Calculated properties

CN₃Ti₈ (space group #21), +2.4% (001) biaxial strain; LDA; volume: 13 Å^3/atom
ordered ZnS₀.₅Te₀.₅ (space group #115), -0.75% (110) biaxial strain; Stillinger-Weber (force field); volume: 24 Å^3/atom
Co₁₂Eu₂Si₇ (space group #174); PBE+U; volume: 13 Å^3/atom
Mg₄O₈SiSn (space group #216); SevenNet-0+D3(BJ) (machine-learned potential); volume: 10 Å^3/atom
S₂SeSn₄Te (space group #65); PBEsol; volume: 26 Å^3/atom
LuO₄Ta (space group #71); PBEsol; volume: 13 Å^3/atom [lab value: LuO4Ta (P2/c): volume 11.92 Å³/atom (diffraction)]
In₂N₃Y (space group #164); PET-MAD-S 1.6+D3(BJ) (machine-learned potential); volume: 13 Å^3/atom
Ba₂BiO₆Ta (space group #123); LDA; volume: 15 Å^3/atom